{"formula": "LaCo3NiB4", "sg": "No. 3", "xc": "PBE", "magnetic moment per atom [μB/atom]": 0.00}
{"formula": "MgSeO3", "sg": "No. 148", "xc": "r²SCAN+rVV10", "density ρ [g/cm3]": 3.87, "E_coh [eV/atom]": 4.41}
{"formula": "γ-AlO(OH)", "sg": "No. 36", "experimental value": "formation enthalpy -995.3 kJ/mol (powder, high-temperature oxide-melt calorimetry)", "xc": "PBE0", "formation energy from the elements [eV/atom]": -2.41}
{"formula": "CH3SI", "sg": "No. 4", "xc": "r²SCAN+D4", "formation energy from the elements [eV/atom]": -0.08}
{"formula": "Na2NiMnO4", "sg": "No. 74", "xc": "r2SCAN", "magnetic moment per atom [μB/atom]": 0.12}
{"formula": "CaIr2O6", "sg": "P-31m", "xc": "PBE", "formation energy from the elements [eV/atom]": -1.26}
{"formula": "Y3Ga4", "sg": "Immm", "xc": "PBE", "magnetic moment per atom [μB/atom]": 0.00}
{"formula": "Ar2LuInF6", "sg": "Fm-3m", "xc": "r2SCAN", "formation energy from the elements [eV/atom]": -2.80}
{"formula": "α-Na2MgPb", "experimental value": "volume 28.75 Å³/atom (293 K, diffraction)", "xc": "r2SCAN", "mean atomic volume [Å3/atom]": 28.4}
{"formula": "LaCuIn", "sg": "No. 189", "xc": "r2SCAN", "elastic shear modulus [GPa]": 31, "Young's modulus [GPa]": 81}
{"formula": "NaH2P3O6F6", "sg": "No. 15", "xc": "r²SCAN+rVV10", "formation energy from the elements [eV/atom]": -2.38}
{"formula": "Li5CoO4", "sg": "No. 59", "xc": "r2SCAN", "formation energy from the elements [eV/atom]": -1.83}